DFT results

At the r2SCAN level, Au5FGe3 (P1, no. 1) shows a volume per atom of 19.3 Å^3/atom.
According to r2SCAN+U+rVV10, VMoI6 (P42/m) has a volume per atom of 38.1 Å^3/atom.
According to r2SCAN, IrU2Zn3 (P6_3/mmc, no. 194) has a volume per atom of 17.8 Å^3/atom.
At the r2SCAN level, AlBeMgN4Nb (Pc, no. 7) shows a volume per atom of 11.0 Å^3/atom.
At the r2SCAN+U level, MnNiO2 (Pmma, no. 51) shows a volume per atom of 10.1 Å^3/atom.
According to r2SCAN+rVV10, Mn3ZrS5 (Cmcm) has a volume per atom of 18.1 Å^3/atom.
At the r2SCAN level, Bi2O3 (I-43d, no. 220) shows a volume per atom of 21.9 Å^3/atom. As measured, Bi2O3 (P-421c) has a volume of 16.88 Å³/atom (diffraction).
At the r2SCAN level, TiTa7Fe4Ir6Sn8 (Pmm2) shows a volume per atom of 18.2 Å^3/atom.
According to r2SCAN+rVV10, BiMo2O7 (P-1, no. 2) has a volume per atom of 13.0 Å^3/atom.
According to r2SCAN+rVV10, Ag2NbS4Ti (Pc, no. 7) has a volume per atom of 18.8 Å^3/atom.
According to r2SCAN, O6TiZr2 (P2_1/c, no. 14) has a volume per atom of 11.4 Å^3/atom.
According to r2SCAN, ZrTaN3 (Pnma) has a volume per atom of 11.5 Å^3/atom.